formula, symmetry, case, theory, remark, result, measured
Cd2GeS4, "I-42m, #121", -, r2SCAN, -, density 3.974 g/cm³; mean distance to the nearest neighbour 2.313 Å; lattice constant a 5.988 Å; lattice constant c 9.920 Å; mean distance from the Cd site to its 4 nearest neighbours 2.546 Å, -
InGaZnO4, "R3m, #160", -, DSH, -, computed smallest direct gap 4.348 eV, "InGaZnO4 (R-3m): band gap = 3.27 eV (powder, optical gap)"
Ba2ZnPb, "Fm-3m, #225", -, HSE12+SOC, -, computed band gap 0.00 eV, -
Y5C, R-3m, on the lattice of La5C, optPBE-vdW, -, density of states within about 0.2 eV of the Fermi level 1.367 states/eV per atom, -
Ge3Si2, "I4_1/amd, #141", -, optB88-vdW, without LO-TO splitting, top optical phonon 448 cm⁻¹, -
Pd3Zn, "Pm-3m, #221", -, r2SCAN, without LO-TO splitting, top optical phonon 221 cm⁻¹, -
Ti2GaC, "R3m, #160", -, LAK, -, computed band gap 0.00 eV, -
MoRh2, "Cmcm, #63", lattice fixed to that of MoPd2, PBEsol, -, electron-phonon coupling constant λ 0.541; electrons' mean free path at 300 K 3.616 nm, -
MoZn6, Fm-3m, -, r2SCAN, -, density 7.327 g/cm³; mean distance to the nearest neighbour 2.694 Å; lattice constant a 7.621 Å; mean distance from the Mo site to its 12 nearest neighbours 2.694 Å, -
MnPd8, "I4/mmm, #139", -, PBEsol, -, elastic constant C13 169.7 GPa; elastic constant C33 236.5 GPa; elastic constant C44 95.69 GPa; largest spin moment on one atom 3.883 μB; Poisson's ratio (Hill average) 0.351; longitudinal speed of sound in a polycrystal 4.894 km/s, -
LaY3PSbBi2, Pm, -, PET-MAD-S 1.6 (machine-learned potential), -, energy of formation -1.38 eV per atom, -
CoRu7, "Fm-3m, #225", -, PET-OMat-S (machine-learned potential), -, lowest optical phonon at the zone centre (negative if imaginary) 95.27 cm⁻¹, -